Al3B3P4As2 (P3m1) / HSE06 / calculated direct band gap 1.523 eV
wurtzite CdTe (No. 186) / LMBJ / calculated direct band gap 1.749 eV; vs lab value: CdTe (wurtzite, P63mc): band gap = 1.53 eV (nanostructure, micro-photoluminescence)
PbO (No. 194), on the lattice of BaO / HSE06 / calculated direct band gap 0.391 eV; vs lab value: unstrained PbO (P4/nmm): smallest direct gap = 2.84 eV (300 K, optical absorption)
ordered In0.6Ga0.2Al0.2As (No. 160), on the lattice of In3GaAlP5 / GW (G0W0 from r²SCAN) / calculated direct band gap 1.222 eV